TiPd₆Ge₃Si₃ in P3m1 / DFT (PBE) (remark: not the ground state) / crystal density: 7.938 g/cm3 / average nearest-neighbor distance ⟨d_NN⟩: 2.528 Å / a-axis length: 5.516 Å / c-axis length: 7.847 Å / mean bond length between the Pd site and its 10 nearest neighbours: 2.683 Å
Sr2AgInO4 in P4/mmm / DFT (PBE) / crystal density: 5.263 g/cm3 / average nearest-neighbor distance ⟨d_NN⟩: 2.214 Å / a-axis length: 4.113 Å / c-axis length: 8.615 Å / mean bond length between the Sr site and its 8 nearest neighbours: 2.839 Å
SnCd₃Br₈ in P6̄m2 / rev-vdW-DF2 / crystal density: 4.695 g/cm3 / average nearest-neighbor distance ⟨d_NN⟩: 2.878 Å / a-axis length: 3.899 Å / c-axis length: 29.43 Å / mean bond length between the Cd site and its 6 nearest neighbours: 2.842 Å
ReSTe in P3̄m1 / PBE+D3(BJ) / crystal density: 9.666 g/cm3 / average nearest-neighbor distance ⟨d_NN⟩: 2.500 Å / a-axis length: 3.212 Å / c-axis length: 13.30 Å / mean bond length between the Re site and its 6 nearest neighbours: 2.573 Å
CsNaMgSe₂ in P4̄m2 / DFT (PBEsol) / crystal density: 3.528 g/cm3 / average nearest-neighbor distance ⟨d_NN⟩: 2.928 Å / a-axis length: 4.732 Å / c-axis length: 7.108 Å / mean bond length between the Na site and its 8 nearest neighbours: 3.289 Å
Ba₃SrTaNbSe₉ in P3m1 / DFT (PBEsol) / crystal density: 5.388 g/cm3 / average nearest-neighbor distance ⟨d_NN⟩: 2.702 Å / a-axis length: 7.169 Å / c-axis length: 10.28 Å / mean first-shell distance at the Se site: 2.571 Å
HfZr₂VO₈ in P4̄m2 / DFT (PBEsol) / crystal density: 7.098 g/cm3 / average nearest-neighbor distance ⟨d_NN⟩: 2.028 Å / a-axis length: 3.517 Å / c-axis length: 10.21 Å / mean bond length between the V site and its 4 nearest neighbours: 1.981 Å
Mn₃InC in Pm3̄m / DFT (PBEsol) / crystal density: 8.419 g/cm3 / average nearest-neighbor distance ⟨d_NN⟩: 2.090 Å / a-axis length: 3.860 Å / mean bond length between the Mn site and its 2 nearest neighbours: 1.930 Å [observed: a = 3.997 Å (room-temperature powder XRD)]
zinc-blende ZnS in F-43m, +1.5% biaxial strain in the (110) plane / DFT (PBEsol) / crystal density: 4.127 g/cm3 / average nearest-neighbor distance ⟨d_NN⟩: 2.330 Å / minimum first-shell distance around S: 2.330 Å / longest S bond length in the first coordination shell: 2.341 Å [observed: unstrained ZnS (sphalerite, F-43m): density 4 g/cm³ (298 K)]
InCuO in P4₃22, at 6 GPa / DFT (r2SCAN) / crystal density: 6.497 g/cm3 / average nearest-neighbor distance ⟨d_NN⟩: 1.967 Å / minimum first-shell distance around Cu: 1.820 Å / longest Cu bond length in the first coordination shell: 1.820 Å / ΔV/V: -8.563 %
caesium copper trichloride (CsCuCl₃) in C222₁ / DFT (PBEsol) / crystal density: 3.905 g/cm3 / average nearest-neighbor distance ⟨d_NN⟩: 2.486 Å / a-axis length: 7.234 Å / unit-cell edge length b: 12.00 Å / c-axis length: 11.86 Å / mean first-shell distance at the Cl site: 2.275 Å
PbSrZr₂O₆ in Amm2 / DFT (r2SCAN) / crystal density: 6.556 g/cm3 / average nearest-neighbor distance ⟨d_NN⟩: 2.135 Å / a-axis length: 8.299 Å / unit-cell edge length b: 5.869 Å / c-axis length: 5.963 Å